formula	space group	theory	remark	result	observed
manganese(II) metaphosphate	C2/c, No. 15	DFT-HSE06	-	calculated least direct gap 5.76 eV	-
Ca2NiH6	Fm-3m	DFT-HSE06	-	calculated least direct gap 1.56 eV	-
Rb2K3NaBr6	C2/m, No. 12	DFT-HSE06	-	calculated least direct gap 5.48 eV; calculated band gap with spin-orbit coupling 5.32 eV; calculated least direct gap with spin-orbit coupling 5.32 eV	-
Na10CaSi12	I-43m	DFT-HSE06	-	calculated least direct gap 1.49 eV; calculated band gap with spin-orbit coupling 1.37 eV	-
chromium(III) vanadate-III	-	GW (G0W0@r2SCAN)	-	calculated least direct gap 3.36 eV; calculated band gap with spin-orbit coupling 3.19 eV; quasiparticle weight at valence top 0.69; quasiparticle weight at conduction bottom 0.71	band gap = 2.62 eV (orthorhombic CrVO4-type (phase III), powder, 300 K, optical absorption)
C18H18N4NiO6	P-1, No. 2	r2SCAN+rVV10	-	calculated least direct gap 2.28 eV	-
Sr2CaS3	Immm, No. 71	DFT-HSE06	-	calculated least direct gap 3.90 eV; calculated band gap with spin-orbit coupling 3.38 eV	-
InS	R3m	DFT-HSE06	-	calculated least direct gap 1.76 eV; calculated band gap with spin-orbit coupling 1.07 eV	InS (Pnnm): smallest direct gap = 2.45 eV (single crystal, 290 K, electroreflectance); InS (orthorhombic, Pnnm): band gap = 1.9 eV
Fr2NpF6	P-3m1, No. 164	DFT-HSE06	-	calculated least direct gap 4.15 eV	-
Ag4Bi2O5	Pnna	DFT-HSE06	-	calculated least direct gap 2.91 eV; calculated band gap with spin-orbit coupling 2.75 eV; calculated least direct gap with spin-orbit coupling 2.77 eV	-
Ba5Cr3O12F	P63	DFT-HSE06	-	calculated least direct gap 2.41 eV	-
AgBiSnS3	P2_1/m, No. 11	DFT-HSE06	-	calculated least direct gap 1.60 eV; calculated band gap with spin-orbit coupling 1.25 eV; calculated least direct gap with spin-orbit coupling 1.25 eV	-
Ba2InV3O11	P2_1/c, No. 14	DFT-HSE06	-	calculated least direct gap 4.64 eV; calculated band gap with spin-orbit coupling 4.64 eV	-
MnScGaS4	Pnma, No. 62	DFT-HSE06	-	calculated least direct gap 2.26 eV	-
Ga2S3	C2/m	DFT-HSE06	-	calculated least direct gap 2.50 eV; calculated band gap with spin-orbit coupling 2.33 eV	Ga2S3 (monoclinic, Cc): band gap = 3.05 eV (single crystal, 300 K, thermoreflectance); Ga2S3 (α, monoclinic, Cc): optical gap = 3.44 eV
Nd2GeB2O8	Pbcn, No. 60	DFT-HSE06	4f levels left out	calculated least direct gap 6.56 eV	-